DFT results

GGA-PBEsol gives TaTiC2 [P4/mmm, tetragonal] (under uniaxial strain of +1.6% in the [100] direction) a lattice constant c of 4.350 Å, a density of 9.924 g/cm³, a mean distance to the nearest neighbour of 2.175 Å, a shortest distance from Ti to its first shell of neighbours of 2.175 Å, a longest distance from Ti to its first shell of neighbours of 2.205 Å and a mean transverse strain of -0.347 %. GGA-PBE gives Sr2HfMnO6 [P4/mmm, tetragonal] (remark: not the ground state) an energy of formation of -2.80 eV per atom. r²SCAN gives Sn2P [I41/amd] (+1.5% biaxial strain in the (001) plane) a density of states within about 0.2 eV of the Fermi level of 0.357 states/eV per atom. GGA-PBEsol gives Fe2AlB2 [Cmmm, orthorhombic] (biaxially strained by +1.6% in the (001) plane) a net moment of 0.49 μB per atom. Experiment gives unstrained Fe2AlB2 (orthorhombic Fe2AlB2 type, Cmmm) a saturation moment per atom of 0.5 μB (powder, SQUID magnetometry). B3LYP predicts that sulfur [P3221, trigonal] has a computed band gap of 3.21 eV. Measurements on S (orthorhombic, Fddd) find a band gap of 2.6 eV. GGA-PBE gives BaBF4I [F-43m] a volume of 19.9 Å³ per atom. SevenNet-l3i5 (machine-learned potential) predicts that In2PdSn [P3m1, trigonal] has an energy of formation of -0.19 eV per atom. LDA gives gamma-germanium telluride (remark: doubtful: the gap is so narrow that the bands may be crossed or inverted) a computed band gap of 0.12 eV. As measured, GeTe (R3m) has an optical gap of 0.8 eV (crystalline, approximate absorption edge, probably Burstein-shifted above the true gap). LDA predicts that HfSiC2 [R3m] (+1.12% shear strain between [11-20] and [1-100]) (remark: without LO-TO splitting) has a top optical phonon of 791 cm⁻¹. optB88-vdW gives Ti2Pt3Se10 [P-3m1, trigonal] a density of states within about 0.4 eV of the Fermi level of 0.297 states/eV per atom. GGA-PBE predicts that zinc-blende Si0.5Ge0.5 [F-43m, cubic] has a computed smallest direct gap of 1.306 eV. r²SCAN predicts that YIn2N3 [C2/c, monoclinic] (biaxially strained by -4.5% in the (001) plane) (remark: doubtful) has a hole mass (harmonic mean over directions) of 0.707 m_e.